Compound; Space group; Case; Theory; Remark; Calculated band gap Eg [eV]; observed
ordered MoSe0.25Te1.75; P3m1, #156; -1% uniaxial strain along [1-100]; GLLB-SC; -; 0.74; -
HfNbN2; P-6m2, #187; -; revPBE; -; 0.00; -
NdCd; Pm-3m, #221; +2% biaxial strain in the (110) plane; LAK; -; 0.00; -
Si2GeO6; C222; -; DFT (PBEsol); -; 4.41; -
diamond-cubic Ge; -; -; MS2; doubtful: so small a gap may close between the k-points; 0.04; -
InSbTe3; -; free-standing 2D crystal, +3% biaxial strain in its plane; DFT (PBE); -; 0.00; -
CaMgH4; P2_1/m, #11; -; WC; -; 2.21; -
Hf2GeSiO8; Pm, #6; +3% shear strain between [001] and [010]; HSE06@PBE; -; 4.46; -
Ag4ClI3; Cm; at 0.5 GPa; HSE06@PBE; -; 2.26; -
SnSSe; P2_1/m, #11; -; GW (G0W0@PBE); -; 1.17; SnSSe (alloy, P-3m1): band gap = 1.59 eV (nanostructure, diffuse reflectance)
delafossite CuAlO2; R-3m; -; HSE06 hybrid DFT; -; 3.32; -
Mg14AgSb; P-6m2, #187; +2% uniaxial strain along [0001], other dimensions held; TPSS; -; 0.00; -